First-principles data

Calculations on purple plague (AuAl2) in Fm-3m, No. 225 with PBEsol yield an electronic DOS in a window of about ±0.2 eV centered on the Fermi energy of 0.300 states/eV per atom, a ⟨vF⟩ of 11.03 10⁵ m/s, a Hill shear modulus of 41.40 GPa, a Young's modulus E in the Hill approximation of 110.9 GPa, a stiffness matrix element C11 of 153.4 GPa and a stiffness matrix element C12 of 95.66 GPa.
With PBEsol, we obtain for YCu in Pm-3m an electronic DOS in a window of about ±0.2 eV centered on the Fermi energy of 0.581 states/eV per atom, a ⟨vF⟩ of 5.833 10⁵ m/s, a directionally averaged bare plasma frequency of 5.217 eV and a direction-averaged resistivity scaling figure of merit (ρ0λ) of 11.17 10⁻¹⁶ Ω m².
With PBE, we obtain for VTaSi2 in P-6m2, No. 187 (remark: doubtful) an electronic DOS in a window of about ±0.2 eV centered on the Fermi energy of 0.832 states/eV per atom, a DOS spin polarization near EF of 21.98 % and a maximum local spin moment of 0.762 μ_B.
Calculations on WCu2Pt in P4/mmm (on the lattice of WMo2Pt) with PBEsol yield an electronic DOS in a window of about ±0.2 eV centered on the Fermi energy of 1.397 states/eV per atom, a ⟨vF⟩ of 2.464 10⁵ m/s, a directionally averaged bare plasma frequency of 4.740 eV, a Drude plasma frequency for light polarized in the basal plane of 5.349 eV, an intraband plasma energy for polarisation parallel to the c axis of 3.190 eV and a direction-averaged resistivity scaling figure of merit (ρ0λ) of 7.304 10⁻¹⁶ Ω m².
Calculations on RuMo in P-3m1, No. 164 (in the unit cell of RuIr) with LDA yield an electronic DOS in a window of about ±0.2 eV centered on the Fermi energy of 0.868 states/eV per atom and a ⟨vF⟩ of 4.652 10⁵ m/s.
With vdW-DF-cx, we obtain for C11b Ti2Pd (-0.75% isotropic strain within the (001) plane) an electronic DOS in a window of about ±0.2 eV centered on the Fermi energy of 0.632 states/eV per atom and a ⟨vF⟩ of 4.147 10⁵ m/s.
Calculations on Cu3Au-type Ag3Au with r2SCAN+D3(BJ) yield an electronic DOS in a window of about ±0.2 eV centered on the Fermi energy of 0.251 states/eV per atom and a ⟨vF⟩ of 11.27 10⁵ m/s.
Calculations on CuAl in Pm-3m, No. 221 (in the unit cell of NiAl) with PBE yield an electronic DOS in a window of about ±0.2 eV centered on the Fermi energy of 0.282 states/eV per atom and a ⟨vF⟩ of 8.646 10⁵ m/s.
With r²SCAN, we obtain for half-Heusler MgCuSb in F-43m, No. 216 an electronic DOS in a window of about ±0.2 eV centered on the Fermi energy of 0.098 states/eV per atom.
Calculations on rock-salt LaSb in Fm-3m with PBEsol (remark: doubtful) yield an electronic DOS in a window of about ±0.2 eV centered on the Fermi energy of 0.156 states/eV per atom and a directionally averaged bare plasma frequency of 1.622 eV.
With PBEsol, we obtain for nickeline (nickel arsenide) (+0.75% uniaxial strain parallel to [0001]) an electronic DOS in a window of about ±0.2 eV centered on the Fermi energy of 0.541 states/eV per atom, a ⟨vF⟩ of 5.851 10⁵ m/s, a directionally averaged bare plasma frequency of 6.579 eV, a Drude plasma frequency for light polarized in the basal plane of 6.542 eV, an intraband plasma energy for polarisation parallel to the c axis of 6.652 eV and a direction-averaged resistivity scaling figure of merit (ρ0λ) of 8.119 10⁻¹⁶ Ω m².
With LDA+SOC, we obtain for AuIn2 in Fm-3m (-1% biaxial strain in the (001) plane) an electronic DOS in a window of about ±0.2 eV centered on the Fermi energy of 0.348 states/eV per atom and a ⟨vF⟩ of 10.95 10⁵ m/s.
With PBE, we obtain for epsilon-HfH2 in I4/mmm (+0.8% biaxial strain in the (001) plane) an electronic DOS in a window of about ±0.2 eV centered on the Fermi energy of 0.156 states/eV per atom and a ⟨vF⟩ of 5.328 10⁵ m/s.
With r²SCAN, we obtain for LaGa2 in P6/mmm, No. 191 an electronic DOS in a window of about ±0.2 eV centered on the Fermi energy of 0.447 states/eV per atom and a ⟨vF⟩ of 5.213 10⁵ m/s.
Calculations on TaC2 in P6/mmm, No. 191 with PW91+SOC yield an electronic DOS in a window of about ±0.2 eV centered on the Fermi energy of 0.458 states/eV per atom and a ⟨vF⟩ of 7.449 10⁵ m/s.
Calculations on Mo3Ag in Pm-3m, No. 221 (in the unit cell of Mo3Ni) with LDA yield an electronic DOS in a window of about ±0.2 eV centered on the Fermi energy of 0.539 states/eV per atom and a ⟨vF⟩ of 7.078 10⁵ m/s.
Calculations on Nb4Ru2CN in P-3m1 with PBEsol yield an electronic DOS in a window of about ±0.2 eV centered on the Fermi energy of 0.666 states/eV per atom, a Hill shear modulus of 89.57 GPa, a Young's modulus E in the Hill approximation of 241.2 GPa, a stiffness matrix element C11 of 398.4 GPa, a stiffness matrix element C12 of 193.4 GPa and a stiffness matrix element C13 of 178.0 GPa.
Calculations on LaPt2 in Fd-3m (on the lattice of YPt2) with WC yield an electronic DOS in a window of about ±0.2 eV centered on the Fermi energy of 0.366 states/eV per atom.
With r²SCAN, we obtain for MoP in P-6m2 an electronic DOS in a window of about ±0.2 eV centered on the Fermi energy of 0.381 states/eV per atom and a ⟨vF⟩ of 6.264 10⁵ m/s.
Calculations on AuGa2 in Fm-3m (at 10 GPa) with WC yield an electronic DOS in a window of about ±0.2 eV centered on the Fermi energy of 0.273 states/eV per atom and a ⟨vF⟩ of 11.62 10⁵ m/s.
With PBE, we obtain for IrAu in P-6m2 an electronic DOS in a window of about ±0.2 eV centered on the Fermi energy of 1.494 states/eV per atom, a ⟨vF⟩ of 2.996 10⁵ m/s, a maximum local spin moment of 0.001 μ_B and a DOS spin polarization near EF of -11.64 %.
With PW91, we obtain for molybdenum (Mo) an electronic DOS in a window of about ±0.2 eV centered on the Fermi energy of 0.645 states/eV per atom, a ⟨vF⟩ of 7.717 10⁵ m/s, a directionally averaged bare plasma frequency of 8.571 eV and a direction-averaged resistivity scaling figure of merit (ρ0λ) of 6.029 10⁻¹⁶ Ω m². In the lab, it shows a plasma energy of 7.46 eV (Drude fit by eye to infrared optical constants). In the lab, Mo (Im-3m) shows a product of resistivity and mean free path of 6.2 10⁻¹⁶ Ω m² (film, 295 K, by Fuchs' model, Fuchs-Sondheimer fit of resistivity against thickness).
With PBE, we obtain for B2 BeNi an electronic DOS in a window of about ±0.2 eV centered on the Fermi energy of 0.493 states/eV per atom and a ⟨vF⟩ of 4.456 10⁵ m/s.
With optB88-vdW, we obtain for antiperovskite Ti3AlC an electronic DOS in a window of about ±0.2 eV centered on the Fermi energy of 0.624 states/eV per atom.
Calculations on WRu2In in Fm-3m, No. 225 (in the unit cell of WRu2Al) with PBEsol yield an electronic DOS in a window of about ±0.2 eV centered on the Fermi energy of 1.050 states/eV per atom, a ⟨vF⟩ of 2.424 10⁵ m/s, a stiffness matrix element C11 of 371.8 GPa, a stiffness matrix element C12 of 393.8 GPa and a stiffness matrix element C44 of 133.3 GPa.
Calculations on CaCuP in P63/mmc with PBE (remark: doubtful) yield an electronic DOS in a window of about ±0.2 eV centered on the Fermi energy of 0.097 states/eV per atom.
With LDA, we obtain for TaGa3 in Pm-3m an electronic DOS in a window of about ±0.2 eV centered on the Fermi energy of 0.626 states/eV per atom.
With PBEsol, we obtain for AuCu3-type YIn3 in Pm-3m (-4.5% biaxial strain in the (001) plane, other dimensions held) an electronic DOS in a window of about ±0.2 eV centered on the Fermi energy of 0.442 states/eV per atom, a directionally averaged bare plasma frequency of 6.425 eV, a Drude plasma frequency for light polarized in the basal plane of 6.601 eV, an intraband plasma energy for polarisation parallel to the c axis of 6.059 eV, a direction-averaged resistivity scaling figure of merit (ρ0λ) of 11.26 10⁻¹⁶ Ω m² and a basal-plane ρλ of 10.66 10⁻¹⁶ Ω m².
With PBEsol, we obtain for YCo2Si2 in I4/mmm, No. 139 an electronic DOS in a window of about ±0.2 eV centered on the Fermi energy of 0.578 states/eV per atom, a Hill shear modulus of 101.0 GPa, a Young's modulus E in the Hill approximation of 249.9 GPa, a stiffness matrix element C11 of 269.0 GPa, a stiffness matrix element C12 of 104.0 GPa and a stiffness matrix element C13 of 107.5 GPa.
Calculations on hexagonal niobium diboride (+1% uniaxial strain parallel to [11-20]) with PBEsol yield an electronic DOS in a window of about ±0.2 eV centered on the Fermi energy of 0.335 states/eV per atom, a ⟨vF⟩ of 8.214 10⁵ m/s, a directionally averaged bare plasma frequency of 8.413 eV, a direction-averaged resistivity scaling figure of merit (ρ0λ) of 6.154 10⁻¹⁶ Ω m², a strain energy Es of 1.514 meV/atom and a uniaxial normal stress (compression negative) of 5.268 GPa.
Calculations on L10 PdZn with MS2 yield an electronic DOS in a window of about ±0.2 eV centered on the Fermi energy of 0.206 states/eV per atom and a ⟨vF⟩ of 10.70 10⁵ m/s.
With PBEsol, we obtain for Ru2PtNi in P-6m2, No. 187 (remark: doubtful: the average over energy may be far from the value at the Fermi level itself, and can even change the other way) an electronic DOS in a window of about ±0.2 eV centered on the Fermi energy of 1.248 states/eV per atom.